DFT results

C14H16Ag2N6O8 [P-1] / r2SCAN+D3(BJ) / volume 9.8 Å³/atom; vs lab value: volume 10.18 Å³/atom (153 K, diffraction)
Ni₄VZr₂Si₄ [Imm2, No. 44] / MACE-MPA-0 (machine-learned potential) / volume 13.7 Å³/atom
Na2FeH4 [Fmmm], spins 120° spiral / r2SCAN meta-GGA (remark: doubtful) / volume 9.8 Å³/atom
C7H4BrNSe [P21] / r2SCAN+D3(BJ)-ATM / volume 13.0 Å³/atom
K₂BrI [P4/mmm, No. 123] / GGA-PBEsol / volume 39.1 Å³/atom
Ta3Mn7FeAl [P3m1] / SevenNet-0 (machine-learned potential) / volume 12.9 Å³/atom
B₂CSe [I4̄2d, No. 122] / HSE06 hybrid DFT / volume 9.7 Å³/atom
filled beta-cristobalite-type TaCsN₂ / optB88-vdW / volume 22.1 Å³/atom
AlCo₅ [P4/mmm, No. 123] / MS-B86bl / volume 11.2 Å³/atom
PbSnV₆ [Pm3̄, No. 200] / MS-PBEl / volume 15.4 Å³/atom
Sc₅As₄Se [Immm, No. 71] / GGA-PBEsol / volume 19.8 Å³/atom
GaZr₄B [P4/mcc, No. 124], under 2.5 GPa pressure / r2SCAN meta-GGA / volume 18.1 Å³/atom
AgAuGa2Se4 [I-4] / GGA-PBEsol / volume 24.4 Å³/atom
Si₅Ge₄Sn [Imm2, No. 44], under uniaxial strain of -1.2% in the [001] direction / r2SCAN meta-GGA / volume 22.3 Å³/atom
Pt₂Mg [Pnma, No. 62] / r2SCAN meta-GGA / volume 15.4 Å³/atom
C₃I₃N₃ [R3̄c, No. 167], under 1.5 GPa pressure / rVV10 / volume 19.9 Å³/atom
ZrCu4Cd [F-43m] / r2SCAN meta-GGA / volume 14.3 Å³/atom
Sn₅SSe₃Te [I4mm, No. 107] / MACE-MPA-0 (machine-learned potential) / volume 28.6 Å³/atom
As₂SO₂ [P1, No. 1], 44% unlike-species pairs, P1 ordering / SevenNet-l3i5+D3(BJ) (machine-learned potential) / volume 19.9 Å³/atom
Na2MgH4 [I4/mmm] / r2SCAN meta-GGA / volume 12.2 Å³/atom
Al₄As₃Sb [R3m, No. 160], under uniaxial strain of +2% in the [0001] direction / r2SCAN meta-GGA / volume 24.8 Å³/atom
CuPt2NiAl4 [Cmmm] / GGA-PBEsol / volume 13.3 Å³/atom
Sc₂S₂Se [Immm, No. 71] / r2SCAN meta-GGA / volume 22.9 Å³/atom
Sc2GeS4 [C2/m] / GGA-PBEsol / volume 20.8 Å³/atom